First-principles data

rutile SnO2 in P42/mnm, at 10 GPa by PET-OMat-S (machine-learned potential) -> average κL at 300 K 36.60 W/mK, lattice contribution to the thermal conductivity normal to the c axis at 300 K 31.41 W/mK, c-axis κ_lat at 300 K 46.97 W/mK, mean κ_lat of the monoisotopic crystal at T = 300 K 38.48 W/mK [observed: SnO2 (P42/mnm) at ambient pressure: thermal conductivity 30.4 W/(m K) (328 K), thermal conductivity 98 W/(m K) (along c, 300 K); SnO2 (rutile, P42/mnm) at ambient pressure: thermal conductivity 55 W/(m K) (in the basal plane)]
InAlN2 in R3m, -1.6% biaxial strain in the (10-10) plane by PET-OMat-S (machine-learned potential) -> average κL at 300 K 79.68 W/mK, lattice contribution to the thermal conductivity normal to the c axis at 300 K 86.82 W/mK, c-axis κ_lat at 300 K 65.40 W/mK, mean κ_lat of the monoisotopic crystal at T = 300 K 80.64 W/mK
InGa5PSb5 in P3m1 by PET-MAD-S 1.6 (machine-learned potential) -> average κL at 300 K 10.01 W/mK, lattice contribution to the thermal conductivity normal to the c axis at 300 K 11.28 W/mK, c-axis κ_lat at 300 K 7.465 W/mK, mean κ_lat of the monoisotopic crystal at T = 300 K 10.13 W/mK
spinel ZnGa2O4 in Fd-3m by r²SCAN -> average κL at 300 K 25.39 W/mK, mean κ_lat of the monoisotopic crystal at T = 300 K 25.83 W/mK [observed: thermal conductivity 22.13 W/(m K) (spinel, single crystal, 298 K)]
B4 MgO by GGA-PBEsol -> average κL at 300 K 95.62 W/mK, lattice contribution to the thermal conductivity normal to the c axis at 300 K 86.41 W/mK, c-axis κ_lat at 300 K 114.1 W/mK, mean κ_lat of the monoisotopic crystal at T = 300 K 105.0 W/mK [observed: MgO (Fm-3m): thermal conductivity 38 W/(m K) (polycrystal, 311 K, spectroscopically pure); MgO (cubic, Fm-3m): thermal conductivity 36 W/(m K); MgO (magnesia, Fm-3m): thermal conductivity 37 W/(m K) (298 K)]
rhombohedral SrMgS2O8 in #148 by GGA-PBEsol (remark: doubtful: two programs disagree under PBEsol) -> average κL at 300 K 1.589 W/mK, lattice contribution to the thermal conductivity normal to the c axis at 300 K 1.800 W/mK, c-axis κ_lat at 300 K 1.166 W/mK, mean κ_lat of the monoisotopic crystal at T = 300 K 1.593 W/mK
orthorhombic Ta2O5 in #59, (001)-plane biaxial strain: -3% by GGA-PBEsol (remark: doubtful) -> average κL at 300 K 4.686 W/mK, mean κ_lat of the monoisotopic crystal at T = 300 K 4.690 W/mK [observed: Ta2O5 (phase not stated): thermal conductivity 0.2 W/(m K) (thin film coating, photothermal displacement)]
KNbSe2 in P63/mmc by PET-OMat-S+D3(BJ) (machine-learned potential) -> average κL at 300 K 8.270 W/mK, lattice contribution to the thermal conductivity normal to the c axis at 300 K 9.856 W/mK, c-axis κ_lat at 300 K 5.098 W/mK, mean κ_lat of the monoisotopic crystal at T = 300 K 8.531 W/mK
anatase TiO2 in I41/amd by GGA-PBEsol -> average κL at 300 K 9.446 W/mK, lattice contribution to the thermal conductivity normal to the c axis at 300 K 11.46 W/mK, mean κ_lat of the monoisotopic crystal at T = 300 K 9.476 W/mK [observed: TiO2 (I41/amd): thermal conductivity 13.9 W/(m K) (film, 345 nm, in the basal plane, 295 K, beam-offset time-domain thermoreflectance); TiO2 (anatase, I41/amd): thermal conductivity 5.7 W/(m K) (300 nm polycrystalline sputtered film, through-thickness, electrical conductivity below 3 S/m, pulsed light heating thermoreflectance)]
rhombohedral Mg2HgZnS4 in #160 by r²SCAN (remark: doubtful) -> average κL at 300 K 3.797 W/mK, mean κ_lat of the monoisotopic crystal at T = 300 K 3.908 W/mK
LiAlSe2 in R-3m by r²SCAN -> average κL at 300 K 3.021 W/mK, lattice contribution to the thermal conductivity normal to the c axis at 300 K 3.864 W/mK, c-axis κ_lat at 300 K 1.333 W/mK, mean κ_lat of the monoisotopic crystal at T = 300 K 3.070 W/mK
3R-WS2 in #160 by PET-OMat-S+D3(BJ) (machine-learned potential) -> average κL at 300 K 129.5 W/mK, lattice contribution to the thermal conductivity normal to the c axis at 300 K 192.8 W/mK, c-axis κ_lat at 300 K 2.702 W/mK, mean κ_lat of the monoisotopic crystal at T = 300 K 179.6 W/mK [observed: WS2 (P63/mmc): thermal conductivity 53 W/(m K) (bilayer), thermal conductivity 124 W/(m K) (in the basal plane, 295 K), thermal conductivity 1.7 W/(m K) (along c, 295 K)]
trigonal Se in #152, uniaxial [0001] strain of +2% by PET-MAD-S 1.6+D3(BJ) (machine-learned potential) -> average κL at 300 K 1.742 W/mK, lattice contribution to the thermal conductivity normal to the c axis at 300 K 0.620 W/mK, c-axis κ_lat at 300 K 3.986 W/mK, mean κ_lat of the monoisotopic crystal at T = 300 K 1.766 W/mK [observed: unstrained Se (P3221): thermal conductivity 4.52 W/(m K) (along c, 300 K, recommended value from a compilation of measurements); unstrained Se (gray (trigonal), P3121): thermal conductivity 1.37 W/(m K) (in the basal plane, 273 K); unstrained Se (hexagonal, P3121): thermal conductivity 2 W/(m K) (300 K)]
tetragonal AgCuCdSiSe4 in #82 by r²SCAN (remark: doubtful) -> average κL at 300 K 1.210 W/mK, lattice contribution to the thermal conductivity normal to the c axis at 300 K 1.304 W/mK, c-axis κ_lat at 300 K 1.024 W/mK, mean κ_lat of the monoisotopic crystal at T = 300 K 1.218 W/mK
orthorhombic ZnCdTe2 in #26 by PET-OMat-S (machine-learned potential) -> average κL at 300 K 4.845 W/mK, mean κ_lat of the monoisotopic crystal at T = 300 K 4.929 W/mK [observed: Cd0.5Zn0.5Te (alloy, F-43m): thermal conductivity 2.473 W/(m K) (295 K, photopyroelectric diffusivity and effusivity)]
tetragonal Li2HgSnTe4 in #121 by r²SCAN (remark: doubtful) -> average κL at 300 K 1.644 W/mK, lattice contribution to the thermal conductivity normal to the c axis at 300 K 1.864 W/mK
rhombohedral CdZn3Te4 in #160 by PET-MAD-S 1.6 (machine-learned potential) -> average κL at 300 K 7.399 W/mK, lattice contribution to the thermal conductivity normal to the c axis at 300 K 8.522 W/mK, c-axis κ_lat at 300 K 5.154 W/mK, mean κ_lat of the monoisotopic crystal at T = 300 K 7.627 W/mK
Al2O3 in Cmc21, +2% biaxial strain in the (001) plane by PET-OMat-S (machine-learned potential) -> average κL at 300 K 35.24 W/mK, mean κ_lat of the monoisotopic crystal at T = 300 K 35.31 W/mK [observed: unstrained Al2O3 (R-3c): thermal conductivity 30 W/(m K) (300 K)]
BaSrF4 in P4/mmm, 1 + 1 superlattice by r²SCAN -> average κL at 300 K 5.789 W/mK, lattice contribution to the thermal conductivity normal to the c axis at 300 K 6.123 W/mK, c-axis κ_lat at 300 K 5.121 W/mK, mean κ_lat of the monoisotopic crystal at T = 300 K 5.800 W/mK
orthorhombic GaAl7N8 in #65, (001)-plane biaxial strain: +2% by PET-OMat-S (machine-learned potential) -> average κL at 300 K 16.30 W/mK, mean κ_lat of the monoisotopic crystal at T = 300 K 16.34 W/mK
tetragonal Mg3Zn2O5 in #139, at 12 GPa by PET-OMat-S (machine-learned potential) -> average κL at 300 K 16.95 W/mK, lattice contribution to the thermal conductivity normal to the c axis at 300 K 19.31 W/mK, mean κ_lat of the monoisotopic crystal at T = 300 K 17.50 W/mK
CdI2-type HfS2 by rev-vdW-DF2 -> average κL at 300 K 12.42 W/mK, lattice contribution to the thermal conductivity normal to the c axis at 300 K 17.01 W/mK, mean κ_lat of the monoisotopic crystal at T = 300 K 12.51 W/mK
hexagonal Na2Zn2PAs in #187 by GGA-PBEsol (remark: doubtful: two programs disagree under PBEsol) -> average κL at 300 K 2.343 W/mK, lattice contribution to the thermal conductivity normal to the c axis at 300 K 3.250 W/mK, mean κ_lat of the monoisotopic crystal at T = 300 K 2.368 W/mK
rhombohedral CdZn4S4Se in #160 by r²SCAN (remark: doubtful) -> average κL at 300 K 6.593 W/mK, c-axis κ_lat at 300 K 4.045 W/mK, mean κ_lat of the monoisotopic crystal at T = 300 K 6.804 W/mK